* cubic Ca<sub>6</sub>Cr<sub>2</sub>O in Fm-3m: r2SCAN (remark: not the ground state) average volume per atom 28.3 Å^3/atom
* monoclinic MgGeO<sub>3</sub> in P2<sub>1</sub>/m, at 3 GPa: r2SCAN+D3(BJ) average volume per atom 11.3 Å^3/atom; vs measured: MgGeO3 (C2/c) at ambient pressure: volume 10.88 Å³/atom (293 K, diffraction)